Simulation summary

[PBE+D3(BJ)] KI (potassium iodide), (001)-cut slab, about 10 Å thick, with Cs for the outermost K: ionization energy = 4.47 eV
[PBEsol+D3(BJ)] TlLuAsCl [R3m, rhombohedral], freestanding sheet, 4 layers (remark: doubtful): ionization energy = 5.06 eV
[r2SCAN meta-GGA] GaAlN2, (11-20) film, about 8 Å thick, with Sc for the outermost Ga: ionization energy = 4.48 eV
[GGA-PBE] SiSn(010) surface [Imm2, orthorhombic], 3.7 Å film, hydrogen-capped: ionization energy = 5.05 eV
[optB86b-vdW] 2H-CuScO2(11-20) surface, 8.0 Å film: ionization energy = 4.41 eV
[r2SCAN meta-GGA] In2GaAlAs4 [Cm], (010) surface, 6.2 Å film: ionization energy = 5.26 eV
[GGA-PBE] gold chromium sulfide AuCrS2 [R-3m, rhombohedral], (11-20) surface, 7.1 Å film: ionization energy = 5.23 eV
[DFT-LDA] Ge2SSe [P2_1/m, monoclinic], freestanding sheet, 1 layer: ionization energy = 4.95 eV; vs experimental value: Ge2SSe (alloy, Pnma): ionisation energy = 5.6 eV (XPS)
[RPBE+D3] CdMgSTe(11-20) surface [R3m, rhombohedral], 6.5 Å film: ionization energy = 5.63 eV
[GGA-PBE] chalcopyrite silver gallium diselenide(110) surface, 4.2 Å film: ionization energy = 5.98 eV
[GGA-PBEsol] InAs (indium(III) arsenide), (110)-cut slab, about 13 Å thick, with P for the outermost As: ionization energy = 4.98 eV
[HSE06@PBE] scheelite-type silver perrhenate(001) surface, 8.5 Å film: ionization energy = 8.47 eV
[HSE06 hybrid DFT] tin platinum sulfide SnPtS4 [C2/m, monoclinic], freestanding sheet, 3 layers: ionization energy = 6.63 eV
[HSE06 hybrid DFT] Ga2AsSb(11-20) surface [P3m1, trigonal], 4.2 Å film: ionization energy = 5.69 eV
[HSE06@PBE] alpha-PbO2-type germanium oxide(100) surface, 6.5 Å film: ionization energy = 9.77 eV
[HSE06 hybrid DFT] rock salt lead sulphide(001) surface, 12.0 Å film: ionization energy = 4.91 eV; vs experimental value: PbS (Fm-3m): ionisation energy = 5 eV (photoemission threshold)
[PBE+D4] Al2InPAs2(100) surface [Imm2, orthorhombic], 4.1 Å film: ionization energy = 5.68 eV
[GGA-PBEsol] zinc blende gallium(III) nitride(110) surface [F-43m, cubic], 6.4 Å film: ionization energy = 5.85 eV; vs experimental value: GaN (P63mc): ionisation energy = 7.5 eV (p-type; sum of electron affinity and band gap)
[GGA-PBEsol] gallium aluminum oxide GaAl3O6 [R-3, rhombohedral], (11-20) surface, 4.9 Å film: ionization energy = 7.37 eV
[r2SCAN meta-GGA] In2SeS [P-3m1, trigonal], freestanding sheet, 3 layers (remark: doubtful): ionization energy = 5.92 eV
[r²SCAN+rVV10] SiC [P-6m2], sheet, 2 layers (remark: doubtful): ionization energy = 4.98 eV; vs experimental value: SiC (cubic, F-43m): ionisation energy = 7 eV (photoemission threshold)
[GGA-PBE] indium gallium magnesium oxide InGaMgO4 [R3m, rhombohedral], (11-20) surface, 8.5 Å film: ionization energy = 5.97 eV
[GGA-PBE] tin germanide SnGe4 [C2/m, monoclinic], (100) surface, 18.2 Å film, hydrogen-capped: ionization energy = 4.34 eV
[r2SCAN meta-GGA] hafnium tin oxide HfSnO4 [Cmmm, orthorhombic], (100) surface, 6.7 Å film: ionization energy = 8.00 eV
[LAK] BiSb3Te6 [Pm, monoclinic], freestanding sheet, 2 layers: ionization energy = 4.63 eV
[PBE+D2] NaNO2 [Imm2], (100) surface, 8.9 Å film: ionization energy = 5.39 eV
[GGA-PBEsol] indium aluminum arsenide In2AlAs3 [I-4m2, tetragonal], (100) surface, 10.5 Å film: ionization energy = 4.97 eV
[HSE06@PBE] ZrSiC2 [P63mc], (11-20) surface, 8.2 Å film: ionization energy = 4.01 eV
[HSE06 hybrid DFT] GaInSSe, freestanding sheet (remark: doubtful): ionization energy = 6.40 eV
[GGA-PBEsol] 2H-silicon(11-20) surface, 15.3 Å film, hydrogen-capped: ionization energy = 4.48 eV
[WC] rock salt strontium telluride(110) surface [Fm-3m, cubic], 4.8 Å film: ionization energy = 4.40 eV
[GGA-PBE] Ga3PAsSb [P3m1], (11-20) surface, 4.1 Å film: ionization energy = 5.04 eV